Computed values

Compound & Space group & System & experiment & Functional & Cell volume per atom [Å³/atom] \\
\hline
As1 In3 N1 P1 & P3m1 & - & - & PBEsol & 22.7 \\
As1 Br1 Hg2 & R3m & - & - & LDA & 30.0 \\
ordered W0.5Mo0.5S2 & Pm & (001) in-plane biaxial strain of +0.75% & - & GFN1-xTB (tight binding) & 17.4 \\
S4 Sn1 W1 & Imma & under uniaxial strain of +0.5% in the [010] direction & - & r2SCAN & 23.0 \\
CoNi3Si4 & Pmc21 & +0.8% biaxial strain in the (001) plane & - & SevenNet-l3i5 (machine-learned potential) & 12.2 \\
Bi2 Mn1 Sr1 & P4/nmm & - & Bi2 Mn1 Sr1 (I4/mmm): volume = 30.32 Å³/atom (diffraction) & PBEsol & 28.4 \\
Cs2NaInCl6 & Fm-3m & - & - & PBE & 31.0 \\
Hf1 O8 Sn3 & P2/m & - & - & PBE & 12.6 \\
Na2 Pt1 & P6_3/mmc & (10-10) in-plane biaxial strain of +1% & - & PBE & 21.9 \\
tantalum dioxychloride & P4/mmm & - & - & PBE & 18.9 \\
ordered MnSe0.5Te0.5 & C222 & under uniaxial strain of +1% in the [001] direction & - & PBEsol & 25.7 \\
hexagonal LiO & P63/mmc & - & volume = 8.37 Å³/atom (diffraction) & PET-MAD-S 1.6 (machine-learned potential) & 7.9 \\
C1 Ge2 Sn3 & I-4m2 & - & - & MACE-MPA-0 (machine-learned potential) & 24.3 \\
copper(II) sulfide & P4_2/mmc & under an applied pressure of 20 GPa & CuS (P63/mmc) at ambient pressure: volume = 16.82 Å³/atom (55 K, diffraction) & PBE & 15.2 \\
As1 Ba1 Cu2 P1 & I4mm & - & - & LDA & 18.6 \\
Ag1 Li1 Mg2 & Fm-3m & - & - & PBE & 18.6 \\
C3 Hf2 Zr1 & Cmmm & - & - & SevenNet-l3i5 (machine-learned potential) & 12.8 \\
Al10 Cu1 Ta1 & R-3 & under uniaxial strain of -1% in the [0001] direction & - & PBEsol & 15.7 \\
Mg1 Mn1 O6 Ti2 & R3 & - & - & PET-OMat-S (machine-learned potential) & 10.9 \\
AgCuNiSn & Pmm2 & - & - & PET-OMat-S (machine-learned potential) & 15.5 \\
Co2 Ni1 Ru1 Si8 & Pmmm & - & - & MACE-MPA-0 (machine-learned potential) & 13.6 \\
I6 In1 Li2 Lu1 & Fm-3m & - & - & PBE & 48.9 \\
ScInO3 & R-3 & - & - & WC & 12.1 \\
Cd2ZnS3 & Imm2 & at 6 GPa & - & PBE & 22.0 \\
diamond-cubic germanium & - & - & volume = 22.63 Å³/atom (diffraction) & GFN1-xTB (tight binding) & 24.4 \\
Ru2 Ta1 Ti1 & P4/mmm & - & - & r2SCAN & 15.1 \\
Mo3 Se2 Te6 W1 & Imm2 & - & - & rVV10 & 25.4 \\
TiCrP & P-62m & at 15 GPa & TiCrP (P-62m) at ambient pressure: volume = 12.96 Å³/atom (diffraction) & PBEsol & 11.7 \\
Ga4P3As & Amm2 & - & - & PBE & 21.5 \\
As1 Ga1 In4 Sb4 & R-3m & - & - & r2SCAN & 26.2 \\
Hg1 Se1 Te1 Zn1 & R3m & (10-10) in-plane biaxial strain of -2% & - & Stillinger-Weber (force field) & 27.2 \\
Al1 In1 N8 Y6 & C2/m & - & - & r2SCAN & 13.6 \\